We ran GGA-PBE on AlB2P3 in P3m1, No. 156 (+0.5% uniaxial strain parallel to [0001]) and found that its E_strained − E_unstrained is 0.323 meV atom⁻¹ and its uniaxial stress (+ tensile, − compressive) is 1.487 GPa.
As measured, unstrained SiO2 (P3221) has a volume of 12.55 Å³/atom (diffraction). When alpha-quartz silica (-3% equibiaxial strain in (0001)) is calculated with non-SCC DFTB (tight binding), the volume per atom is 11.6 A^3/atom.
We ran GGA-PBEsol on ordered Cs0.5Na0.5PbI3 in P4/mmm, No. 123 and found that its density is 4.557 g/cc, its average nearest-neighbor distance is 3.364 Å, its lattice parameter along the a axis is 6.236 Å, its c is 12.48 Å and its mean distance between the sodium site and the 12 closest atoms is 4.338 Å.
We ran GFN1-xTB (tight binding) on NbWMo2Se8 in P-6m2 (-0.75% uniaxial strain along [1-100]) (remark: doubtful: it relaxed to a cell whose proportions differ from the given one's by over 8%) and found that its D(E) averaged from about 0.4 eV below to about 0.4 eV above EF is 0.341 states/eV per atom, its E_strained − E_unstrained is 0.388 meV atom⁻¹ and its uniaxial stress (+ tensile, − compressive) is -0.952 GPa.
When TiNbRu4IrAl3 in Amm2, No. 38 is calculated with GGA-PBEsol, the formation energy per atom is -0.69 eV atom⁻¹.
We ran GGA-PBE on MnPtNi6 in P4/mmm, No. 123 and found that its volume per atom is 11.9 A^3/atom.
We ran r²SCAN on Sb3GaPAs3 in Pmm2, No. 25 (at the lattice parameters of In3GaPAs3) and found that its D(E) averaged from about 0.2 eV below to about 0.2 eV above EF is 0.338 states/eV per atom.
We ran PW91 on TaWMo in P3m1, No. 156 and found that its D(E) averaged from about 0.2 eV below to about 0.2 eV above EF is 0.480 states/eV per atom and its average band velocity magnitude at EF is 7.160 10⁵ m/s.
When LiSn3O4 in Cmmm, No. 65 (at a pressure of 20 GPa) is calculated with GGA-PBE, the D(E) averaged from about 0.2 eV below to about 0.2 eV above EF is 0.255 states/eV per atom.
When ordered Hf0.5Zr0.25Ti0.25O2 in Pmm2, No. 25 (+1.5% uniaxial strain parallel to [100]) is calculated with GGA-PBE, the theoretical minimum vertical band gap is 2.376 eV.
We ran PBE0@PBE on ordered Mg0.5Zn0.5Se in P6_3mc, No. 186 (+1.2% equibiaxial strain in (0001)) and found that its theoretical minimum vertical band gap is 3.414 eV.
When Co3NiCu in R3m, No. 160 is calculated with GGA-PBE, the net spin moment is 1.09 μB/atom.
We ran GGA-PBE on Ni3Zn3Sn2 in Pmm2, No. 25 (-2% uniaxial strain parallel to [001]) and found that its D(E) averaged from about 0.2 eV below to about 0.2 eV above EF is 0.444 states/eV per atom, its E_strained − E_unstrained is 0.428 meV atom⁻¹ and its uniaxial stress (+ tensile, − compressive) is -0.079 GPa.
Measurements on unstrained BaTiO3 (phase not stated) find an electron mass of 10 m_e (smallest effective mass, slightly oxygen-deficient). We ran r²SCAN on BaTiO3 in Pm-3m (on the lattice of SrTiO3) and found that its electron effective mass m* is 0.60 mₑ.
When Mn7PtPd6 in P4/mmm, No. 123 is calculated with GGA-PBEsol, the electron spin polarization in an energy window around EF is -28.88 % and the maximum spin magnetic moment on a single atom is 3.863 μB.
We ran GGA-PBEsol on CeFeSi in P4/nmm, No. 129 and found that its maximum spin magnetic moment on a single atom is 0.194 μB.
When YRe2SiC in Cmcm, No. 63 (+2% equibiaxial strain in (001)) is calculated with GGA-PBE (remark: doubtful), the E_strained − E_unstrained is 10.69 meV atom⁻¹.
We ran RPBE on Cd5ZnSSe5 in Pm, No. 6 (+1.2% uniaxial strain parallel to [010]) and found that its E_strained − E_unstrained is 0.539 meV atom⁻¹ and its uniaxial stress (+ tensile, − compressive) is 0.494 GPa.
We ran GGA-PBEsol on K3TaNb2O9 in Cmmm, No. 65 (+1% uniaxial strain parallel to [010]) and found that its theoretical band gap Eg is 1.64 eV.
When ordered BiSbSe1.5S0.5Te in Pm, No. 6 is calculated with PBE+D3(BJ), the lattice parameter along the a axis is 7.175 Å, the lattice constant b is 4.144 Å, the c is 9.823 Å, the density is 6.949 g/cc and the average nearest-neighbor distance is 2.852 Å.
We ran GGA-PBEsol on a nanosheet of silicon disulfide (at the lattice parameters of GeS2) and found that its reciprocal of the direction-averaged inverse hole effective mass is 0.709 mₑ.
In the lab, MgO (cubic, Fm-3m) shows a Young's modulus of 320 GPa. In the lab, MgO (periclase, Fm-3m) shows a shear modulus of 130 GPa (298 K). When magnesium oxide in P4_2/mnm, No. 136 is calculated with r²SCAN, the VRH shear modulus G is 40.68 GPa, the isotropic Young's modulus in the Voigt–Reuss–Hill (VRH) scheme is 109.4 GPa, the elastic stiffness coefficient c11 is 131.7 GPa, the elastic stiffness coefficient c12 is 100.3 GPa and the elastic stiffness coefficient c13 is 99.08 GPa.
We ran GGA-PBEsol on InHF2 in P4/mmm (-1.6% biaxial strain in the (001) plane) and found that its electron effective mass m* is 0.29 mₑ.
We ran PET-OMat-S (machine-learned potential) on AlGaP2 in P-4m2 (-2% biaxial strain in the (001) plane) and found that its volume per atom is 20.4 A^3/atom.
When niobium phosphide in I4_1md, No. 109 is calculated with GGA-PBEsol, the volume per atom is 15.5 A^3/atom.
We ran HSE06@PBE on ordered AlAs0.5P0.5 in P3m1, No. 156 (-1.5% equibiaxial strain in (10-10)) and found that its theoretical minimum vertical band gap is 2.479 eV.
We ran MACE-MPA-0 (machine-learned potential) on LaGdV2O6 in P4/mmm, No. 123 (remark: not the ground state) and found that its volume per atom is 12.2 A^3/atom.
We ran PET-OMAD-S (machine-learned potential) on YScGa2N4 in Cm, No. 8 and found that its volume per atom is 11.4 A^3/atom.
We ran GGA-PBE on GeSi5C5Sn in P3m1, No. 156 (remark: doubtful: it includes the strain energy of another functional's geometry) and found that its formation energy per atom is 0.26 eV atom⁻¹.
When ZrTa4C5 in R-3m, No. 166 (+3% equibiaxial strain in (0001)) is calculated with GGA-PBEsol, the volume per atom is 11.7 A^3/atom.
We ran r²SCAN on Pb2BiPO6 in P4/mmm, No. 123 (remark: doubtful: it includes the strain energy of another functional's geometry) and found that its formation energy per atom is -1.08 eV atom⁻¹.
We ran PET-OMat-S (machine-learned potential) on TiMoH in Amm2 (-0.8% biaxial strain in the (001) plane) and found that its volume per atom is 11.6 A^3/atom.